Calculated properties

DFT-PBEsol run on tetragonal Cu₂AlTi (P4/nmm, tetragonal) finished: formation energy per atom = -0.21 eV atom⁻¹
M06-SX run on monoclinic CaMgRa₂Se₄ (P2/m, monoclinic) finished: calculated band gap = 2.72 eV
PBEsol+DMFT run on tetragonal MnCu₂SiSe₄ (I-42m, tetragonal), +1.6% biaxial strain in the (001) plane, other dimensions held finished: calculated band gap = 1.29 eV
r²SCAN+rVV10 run on monoclinic Au₂MgF₈ (C2/m, monoclinic) finished: unit cell dimension a = 8.842 angstrom, unit-cell edge length b = 6.432 angstrom, mass density = 6.416 g/cm3, ⟨d_NN⟩ = 1.934 angstrom, cell angle beta (conventional cell) = 102.7 deg
DFT-HSE06 run on KGaSe2 (I-42d) finished: volume = 29.3 Å³/atom
r²SCAN+D3(BJ) run on BaPtSi3 (I4mm) finished: formation energy per atom = -0.67 eV atom⁻¹
GAM run on rhombohedral Hg₃Cd₄S₆Se (R3m, rhombohedral), at 4 GPa finished: volume = 26.0 Å³/atom
OFR2 run on tetragonal GaTi₂Sb₃ (P-4m2, tetragonal) finished: near-Fermi-level density of states (DOS, window half-width ≈ 0.2 eV) = 0.457 states/eV per atom
DFT-HSE06 run on tetragonal BaO₂, +2.4% shear strain between [001] and [110] finished: calculated band gap = 3.85 eV
DFT-HSE06 run on KLi2Sb (Amm2) (remark: doubtful) finished: orientationally averaged effective hole mass (harmonic average) = 0.404 m₀
AM05 run on tetragonal Al₃Rh₂Ti (P4/mmm, tetragonal), -0.75% biaxial strain in the (001) plane finished: volume = 14.0 Å³/atom
LDA (VWN) run on trigonal AlLiSe₂ (P-3m1, trigonal), on the lattice of LiAlS2 finished: calculated band gap = 1.59 eV; vs measured: unstrained AlLiSe2 (Pna21): band gap = 3.6 eV (powder, optical band gap)